Simulation summary

Na₇PO₆ [Pna2₁, No. 33] | a learned potential, on a structure that the potential relaxed and DFT didn't | volume by a learned potential, on a structure that it relaxed and DFT didn't: 13.59 Å³ per atom | formation energy by a learned potential, on a structure that it relaxed and DFT didn't: -1.980 eV per atom | energy above rivals by a learned potential, on a structure that it relaxed and DFT didn't: 44 meV per atom
Y₂ZrPt₂ [R3̄, No. 148] | a learned potential, on a structure that the potential relaxed and DFT didn't | volume by a learned potential, on a structure that it relaxed and DFT didn't: 22.45 Å³ per atom | formation energy by a learned potential, on a structure that it relaxed and DFT didn't: -0.986 eV per atom | energy above rivals by a learned potential, on a structure that it relaxed and DFT didn't: 63 meV per atom
Cs₃K₃Li₂Si₈ [P2₁3, No. 198] | a learned potential, on a structure that the potential relaxed and DFT didn't | volume by a learned potential, on a structure that it relaxed and DFT didn't: 31.75 Å³ per atom | formation energy by a learned potential, on a structure that it relaxed and DFT didn't: -0.092 eV per atom | energy above rivals by a learned potential, on a structure that it relaxed and DFT didn't: 49 meV per atom
Hf2TiMo4PtB8 [Pmmm] | a learned potential, on a structure that the potential relaxed and DFT didn't | volume by a learned potential, on a structure that it relaxed and DFT didn't: 10.80 Å³ per atom | formation energy by a learned potential, on a structure that it relaxed and DFT didn't: -0.724 eV per atom | energy above rivals by a learned potential, on a structure that it relaxed and DFT didn't: 66 meV per atom
MgZr₂O₃ [R3̄m, No. 166] | a learned potential, on a structure that the potential relaxed and DFT didn't | volume by a learned potential, on a structure that it relaxed and DFT didn't: 11.05 Å³ per atom | formation energy by a learned potential, on a structure that it relaxed and DFT didn't: -2.821 eV per atom | energy above rivals by a learned potential, on a structure that it relaxed and DFT didn't: 168 meV per atom
Ca₅Nd₄Ge₁₀ [Cmmm, No. 65] | a learned potential, on a structure that the potential relaxed and DFT didn't | volume by a learned potential, on a structure that it relaxed and DFT didn't: 24.12 Å³ per atom | formation energy by a learned potential, on a structure that it relaxed and DFT didn't: -0.722 eV per atom | energy above rivals by a learned potential, on a structure that it relaxed and DFT didn't: 38 meV per atom
La₄Hf₃O₁₂ [P2₁/c, No. 14] | a learned potential, on a structure that the potential relaxed and DFT didn't | volume by a learned potential, on a structure that it relaxed and DFT didn't: 14.52 Å³ per atom | formation energy by a learned potential, on a structure that it relaxed and DFT didn't: -3.802 eV per atom | energy above rivals by a learned potential, on a structure that it relaxed and DFT didn't: 115 meV per atom
potassium tetrasilicate (K₂Si₄O₉) [P1̄, No. 2] | a learned potential, on a structure that the potential relaxed and DFT didn't | volume by a learned potential, on a structure that it relaxed and DFT didn't: 16.68 Å³ per atom | formation energy by a learned potential, on a structure that it relaxed and DFT didn't: -2.982 eV per atom | energy above rivals by a learned potential, on a structure that it relaxed and DFT didn't: 29 meV per atom [measured: K2Si4O9 (P63/m): volume 12.00 Å³/atom (diffraction); K2Si4O9 (phase not stated): formation enthalpy -4315.8 kJ/mol (298 K)]
Li₂Cd₃SiS₆ [P31m, No. 157] | a learned potential, on a structure that the potential relaxed and DFT didn't | volume by a learned potential, on a structure that it relaxed and DFT didn't: 22.27 Å³ per atom | formation energy by a learned potential, on a structure that it relaxed and DFT didn't: -1.002 eV per atom | energy above rivals by a learned potential, on a structure that it relaxed and DFT didn't: 41 meV per atom
TaW₆N₈ [P6₃/mmc, No. 194] | a learned potential, on a structure that the potential relaxed and DFT didn't | volume by a learned potential, on a structure that it relaxed and DFT didn't: 10.47 Å³ per atom | formation energy by a learned potential, on a structure that it relaxed and DFT didn't: -0.405 eV per atom | energy above rivals by a learned potential, on a structure that it relaxed and DFT didn't: 81 meV per atom
Ba₃PtAu₂Al₉ [P4/nmm, No. 129] | a learned potential, on a structure that the potential relaxed and DFT didn't | volume by a learned potential, on a structure that it relaxed and DFT didn't: 22.22 Å³ per atom | formation energy by a learned potential, on a structure that it relaxed and DFT didn't: -0.529 eV per atom | energy above rivals by a learned potential, on a structure that it relaxed and DFT didn't: 32 meV per atom
Co₈Si₂BP₅ [Pm, No. 6] | a learned potential, on a structure that the potential relaxed and DFT didn't | volume by a learned potential, on a structure that it relaxed and DFT didn't: 10.95 Å³ per atom | formation energy by a learned potential, on a structure that it relaxed and DFT didn't: -0.502 eV per atom | energy above rivals by a learned potential, on a structure that it relaxed and DFT didn't: 61 meV per atom